Computed values

Q: What does optB88-vdW give for the Li-Zr-Nb-Ag compound LiZrNbAg in Pmm2 (biaxial ε<sub>∥</sub> = +2%, (100) plane)?
A: The D(E) averaged from about 0.2 eV below to about 0.2 eV above E<sub>F</sub> is 0.998 states/eV per atom.

Task: estimate the PBE+D3(BJ) result for GeSn<sub>3</sub>S<sub>5</sub>Se<sub>3</sub> in Pm (biaxial ε<sub>∥</sub> = +0.8%, (001) plane).
Answer: strain energy 1.176 meV per atom and avg. in-plane stress (+ = tension) 1.071 GPa

Task: estimate the DFT-PBE result for rock-salt PbSe in Fm-3m.
Answer: bulk modulus K 47 GPa
Experimentally, PbSe (Fm-3m) has a bulk modulus of 47.9 GPa (rock salt, 298 K, high-pressure neutron powder diffraction).

Q: What does DFT (LDA) give for the Zr-Mn-Al compound ZrMn<sub>4</sub>Al<sub>8</sub> in I4/mmm (P = 8 GPa)?
A: The computed E<sub>g</sub> is 0.00 eV.

Q: What does DFT (LDA) give for high quartz (SiO<sub>2</sub>) (biaxial ε<sub>∥</sub> = +1%, (10-10) plane)?
A: The strain energy is 1.570 meV per atom and the avg. in-plane stress (+ = tension) is 1.881 GPa.

Q: What does SevenNet-l3i5 (machine-learned potential) give for FeAlN<sub>2</sub>O<sub>8</sub> in C2?
A: The modulus of rigidity (Hill average) is 17.48 GPa and the Young's modulus E in the Hill approximation is 47.63 GPa.

Task: estimate the PET-OMat-S (machine-learned potential) result for V<sub>3</sub>Se<sub>4</sub> (vanadium selenide) in C2/m (biaxial ε<sub>∥</sub> = +2%, (001) plane).
Answer: average volume per atom 18.7 Å³/atom
In experiments on unstrained V3Se4 (C2/m), the volume is 18.24 Å³/atom (diffraction).

Q: What does SevenNet-l3i5+D3(BJ) (machine-learned potential) give for 3R-MoS<sub>2</sub> (biaxial ε<sub>∥</sub> = +1.5%, (0001) plane) (remark: without LO-TO splitting)?
A: The highest optical phonon frequency at Γ is 452 1/cm.
In experiments on unstrained MoS2 (P63/mmc), the highest zone-centre phonon is 470 cm⁻¹ (300 K, infrared reflectivity).

Task: estimate the DFT (r2SCAN) result for Cd<sub>6</sub>SSe<sub>3</sub>Te<sub>2</sub> in P3m1.
Answer: computed lowest direct band-gap energy E<sub>dir</sub> 0.510 eV

Q: What does r²SCAN+D3(BJ) give for a sheet of Sn<sub>2</sub>GeS<sub>6</sub>?
A: The ionisation energy is 6.95 eV.

Task: estimate the PET-MAD-S 1.6 (machine-learned potential) result for SnSiSe4 in C2.
Answer: average volume per atom 31.3 Å³/atom

Q: What does DFT-PBE give for Hg<sub>3</sub>SeTe<sub>2</sub> in C222?
A: The average volume per atom is 31.0 Å³/atom.

Task: estimate the DFT-PBE result for GeSi<sub>2</sub>N<sub>4</sub> in I-42d.
Answer: static dielectric constant 10.2

Task: estimate the rev-vdW-DF2 result for SnSSe in P3m1.
Answer: computed E<sub>g</sub> 0.30 eV
Measurements on SnSSe (alloy, P-3m1) find a band gap of 1.59 eV (nanostructure, diffuse reflectance).

Q: What does rev-vdW-DF2 give for Sr<sub>2</sub>AlBiO<sub>6</sub> (strontium aluminum bismuth oxide) in Fm-3m (P = 9 GPa)?
A: The computed E<sub>g</sub> is 0.96 eV.

Task: estimate the rigid-ion Morse (force field) result for cubic SrTiO<sub>3</sub> (+2% axial strain in the [001] direction).
Answer: strain energy 2.416 meV per atom and uniaxial stress (tension positive) 3.141 GPa

Q: What does DFT (r2SCAN) give for RbCdFeF<sub>6</sub> (rubidium cadmium iron fluoride) in Imma?
A: The magnetic moment per atom is 0.00 μB/atom.

Task: estimate the HSE06@PBE result for ZrGeO<sub>4</sub> in Cmmm (keeping the ZrSiO<sub>4</sub> lattice).
Answer: computed lowest direct band-gap energy E<sub>dir</sub> 3.525 eV

Task: estimate the TPSS result for the Nb-Mo compound NbMo<sub>3</sub> in Pm-3m (remark: without LO-TO splitting).
Answer: highest optical phonon frequency at Γ 260 1/cm

Task: estimate the DFT (r2SCAN) result for the Cu-Al compound CuAl<sub>3</sub> in P4/mmm (remark: doubtful).
Answer: ⟨v<sub>F</sub>⟩ 10.61 10⁵ m/s

Task: estimate the DFT-PBEsol result for SnSi4Ge5 in Imm2 (+1% biaxial strain in the (001) plane).
Answer: average volume per atom 22.7 Å³/atom

Task: estimate the SCAN result for PtNi<sub>2</sub>Si<sub>6</sub> (platinum nickel silicide) in P-3m1.
Answer: average volume per atom 13.9 Å³/atom

Q: What does PET-OMat-S (machine-learned potential) give for Ru2Ni2SiGe in P3m1?
A: The elastic stiffness constant C<sub>44</sub> is 59.70 GPa, the Poisson's ratio (Hill) is 0.377, the v<sub>L</sub> (polycrystal) is 5.605 km/s, the v<sub>t</sub> (polycrystal) is 2.491 km/s and the Debye temperature (elastic) is 360.6 K.

Q: What does MACE-MPA-0 (machine-learned potential) give for ordered Hf<sub>0.4</sub>Zr<sub>0.6</sub>Se<sub>2</sub> in R-3m?
A: The average volume per atom is 22.0 Å³/atom.

Task: estimate the DFT (r2SCAN) result for BaAl<sub>2</sub>HfO<sub>6</sub> (barium aluminum hafnium oxide) in R32 (remark: without LO-TO splitting).
Answer: highest optical phonon frequency at Γ 764 1/cm

Q: What does SCAN give for GaSc2H9 in P-3m1?
A: The computed lowest direct band-gap energy E<sub>dir</sub> is 2.772 eV.

Task: estimate the SevenNet-0 (machine-learned potential) result for InGaBN<sub>3</sub> in I4mm (remark: without LO-TO splitting).
Answer: highest optical phonon frequency at Γ 1142 1/cm

Q: What does mBJ give for Sc<sub>2</sub>InAlO<sub>6</sub> (scandium indium aluminum oxide) in R3 (remark: doubtful)?
A: The electron effective mass is 2.95 m0.

Task: estimate the DFT-PBEsol result for a sheet of GaSbSeTe<sub>2</sub> (remark: without LO-TO splitting).
Answer: highest optical phonon frequency at Γ 210 1/cm

Q: What does RPBE give for ordered Hf<sub>0.5</sub>Ti<sub>0.5</sub>O<sub>2</sub> in P2<sub>1</sub>/c?
A: The computed lowest direct band-gap energy E<sub>dir</sub> is 2.171 eV.

Task: estimate the AM05 result for A15 Nb<sub>3</sub>Al.
Answer: D(E) averaged from about 0.2 eV below to about 0.2 eV above E<sub>F</sub> 1.554 states/eV per atom

Task: estimate the GFN1-xTB (tight binding) result for Ga<sub>4</sub>NPAs<sub>2</sub> in I-4 (biaxial ε<sub>∥</sub> = -1%, (001) plane).
Answer: average volume per atom 20.1 Å³/atom